First-principles data

[r2SCAN] Ca₂NiWO₆ (calcium nickel tungsten oxide) (P2₁/c, monoclinic): largest atom-resolved magnetic moment = 1.64 μ_B, magnetisation μ0M = 0.00 T, E(lowest non-FM order) − E(FM) = -20 meV per magnetic atom [measured: ordered moment 1.94 μB (for Ni, at 10 K, by neutron diffraction, on a powder)]
[r2SCAN] K3 O6 Sb2 Y1(0001) surface (P-3m1, trigonal) (remark: may be polar): surface formation energy = 0.55 J/m²
[r2SCAN] AuSe (C2/m): calculated band gap = 0.23 eV [measured: band gap 0.7 eV (β, bulk)]
[r2SCAN] Tb-Ir-In compound TbIrIn₅ (P4/mmm, tetragonal) (remark: 4f moments left out): magnetization M = 0.00 μ_B/atom
[r2SCAN] V₃Cr₂B₆ (vanadium chromium boride) (Cmmm, orthorhombic), (111) surface plane, spin polarisation off: vacuum work function = 4.83 eV
[r2SCAN+rVV10] beta-TeO₃: density = 6.42 g/cm³, E_compound − E_competing phases = -74 meV per atom, cohesive energy = 3.78 eV atom⁻¹ [measured: density 5.07 g/cm³]
[r2SCAN+rVV10] Sm₄InSe₂ (samarium indium selenide) (Cmcm, orthorhombic): volume per atom = 28.6 Å^3/atom
[r2SCAN+U+rVV10] perovskite ScCrO₃: largest atom-resolved magnetic moment = 2.35 μ_B, magnetisation μ0M = 0.00 T, E(lowest non-FM order) − E(FM) = -15.7 meV per magnetic atom [measured: ordered moment 2.7 μB (for Cr, 1.5 K, neutron powder diffraction)]
[r2SCAN+U] Y₃MoO₆ (yttrium molybdenum oxide) (R-3, rhombohedral), (21-34) surface plane: E_vac − E_VBM = 3.24 eV
[r2SCAN] Y3GeSe2 (Immm), (010) surface: vacuum work function = 2.86 eV
[HSE06] In1 Si1 Te3 (P-31m, trigonal): calculated smallest valence-to-conduction band separation at the same k-point = 1.26 eV, calculated band gap with SOC = 0.81 eV
[r2SCAN] Fe3Pt5 (Ibam): largest atom-resolved magnetic moment = 3.41 μ_B, magnetisation μ0M = 1.19 T, absolute value of the spin polarization at EF = 46 %, E(lowest non-FM order) − E(FM) = 83 meV per magnetic atom